Computed values

Formula  Symmetry  System  Functional  Remark  Result  measured
Bi2FeRuO6  R3  -  PET-OMat-S (machine-learned potential)  -  elastic Debye temperature θD 280.9 K  -
indium gallium zinc oxide (InGaZnO4)  R3m  -  revPBE  -  calculated band gap Eg 1.2 eV  InGaZnO4 (R-3m): band gap 3.5 eV (single crystal)
hcp zinc metal(10-10)  P63/mmc  6.8 Å thick film  LDA  doubtful: it includes the strain energy of another functional's geometry  surface energy per unit area 1.5 J m-2  Zn (P63/mmc): mean surface energy 0.83 J/m² (at melting point)
alpha-VSO5  P4/n  neutral O vacancy (Vac_O) (1-fold site), periodic cell with 28 atoms  PBEsol  -  total spin moment per cell 6 μ_B  -
CuAuSn  I4/mmm  neutral Au vacancy, 30-atom cell, from the pure elements  r2SCAN  doubtful: it includes the strain energy of another functional's geometry  E_f 0.8 eV  -
PtPdSi2  Pmc21  -  PBEsol  -  a 3.534 Å; b lattice parameter 6.004 Å; unit-cell parameter c 5.547 Å; calculated density 10.09 g/cm3; mean NN distance 2.424 Å; minimum nearest-neighbour distance 2.410 Å  -
CuAlSe2  Amm2  sheet, 2 layers  rev-vdW-DF2  -  mean NN distance 2.502 Å; thickness t measured between outermost atomic centres 9.682 Å; average interlayer spacing 6.496 Å  -
YScN2  -  (100) film, about 8 Å thick ({110} on the underlying cubic axes)  HSE06  -  IP 3.2 eV  -
tetragonal BaTiO3  P4mm  neutral Ti vacancy, 30-atom cell, from the pure elements  MACE-MPA-0 (machine-learned potential)  -  E_f 13.6 eV  -
CsCl-type caesium iodide  Pm-3m  -  PET-OMAD-S (machine-learned potential)  -  formation enthalpy -1.7 eV atom⁻¹  formation enthalpy -337 kJ/mol (298 K)
TiSiC2(11-20)  P3m1  6.5 Å thick film  PBE  -  IP 4.2 eV  -
SrTiO3  P4/mmm  N substituting for O (site 2 of 2), under +1% of biaxial strain in the (001) plane, 1 in 18  PBEsol  -  total spin moment per cell 1 μ_B; maximum local spin moment 0.423 μ_B  -
TaNbP2  Pc  -  r2SCAN  -  mean bond length at the Nb site for 6-fold coordination 2.537 Å; mean bond length at the Ta site for 6-fold coordination 2.536 Å  -
LiTiO2  I41/amd  -  r2SCAN  -  formation enthalpy -2.9 eV atom⁻¹  -
Cs4Sb3As3  Cm  -  PBE  -  formation enthalpy -0.4 eV atom⁻¹  -
titanium(IV) sulfide (TiS2)  P-3m1  2D slab, layer count 4  r2SCAN  -  work function φ 5.9 eV  -
ferroelectric LN  -  -  MS2  -  volume per atom 11 Å³ per atom  volume 10.62 Å³/atom (300 K, diffraction)
tellurium(I) iodide (TeI)  -  2D slab  PBE+D3(BJ)  -  IP 5.4 eV  -
Ge7Si9  P3m1  -  PBE  -  a 3.939 Å; unit-cell parameter c 26.04 Å  -
C40 VSi2  P6222  Ge substituting for Si, 5.56% Ge  TPSS  -  density of states N(E) averaged over approximately EF ± 0.4 eV 0.461 states/eV per atom  -
NbC  I4/mmm  Ta substituting for Nb, under -0.8% of biaxial strain in the (001) plane, 1 in 16  PBEsol  -  density of states N(E) averaged over approximately EF ± 0.4 eV 0.352 states/eV per atom  -
yttrium orthoscandate (YScO3)  P21/m  (010) face, 3.7 Å thick film  WC  -  surface energy per unit area 1.2 J m-2  -
rock-salt scandium monobismuthide(001)  Fm-3m  8.9 Å thick film  PBEsol  -  density of states N(E) averaged over approximately EF ± 0.2 eV 0.217 states/eV per atom  -
Cs2S3  Cmc21  (100) surface, 7.6 Å film  PBEsol  -  IP 4.3 eV  -
HfTiN2  P4/mmm  W substituting for Hf, 25% W  LDA  -  density of states N(E) averaged over approximately EF ± 0.4 eV 0.365 states/eV per atom  -
NaLiS2  P3m1  neutral S-on-Li antisite (site 2 of 4), 48-atom cell, from the pure elements  MACE-MPA-0 (machine-learned potential)  -  E_f 3.2 eV  -
Li2FeCoP2  P-4m2  Li-site Ni (Ni_Li), 1 in every 8 substituted  LDA  doubtful: it includes the strain energy of another functional's geometry  substitution energy 0.8 eV  -
PtZnAl4(100)  I422  9.2 Å thick film  PBE  doubtful: it includes the strain energy of another functional's geometry  surface energy per unit area 1.1 J m-2  -
ScAlO3  R-3  (11-20) surface, 5.1 Å film  PBE  -  CBM depth below vacuum 3.0 eV  -
PtNiGe2(010)  Pmc21  11.9 Å thick film  PBE  -  density of states N(E) averaged over approximately EF ± 0.2 eV 0.508 states/eV per atom  -
β-niobium subnitride  -  -  LDA  -  formation enthalpy -1.2 eV atom⁻¹  formation enthalpy -255.6 kJ/mol (298.15 K, combustion bomb calorimetry)
Ga3As2P(100)  I-4m2  10.0 Å thick film  PBE0@PBE  -  CBM depth below vacuum 3.6 eV  -